- AuNi2Sn (space group P4/mmm): HSE06 V/N 14.4 Å³ per atom
- monoclinic strontium titanate (SrTiO3) (space group No. 11), -3% strain applied along the [001] axis: AM05 calculated E_g 3.99 eV; vs lab value: unstrained SrTiO3 (Pm-3m): band gap = 3.1 eV (powder, diffuse reflectance)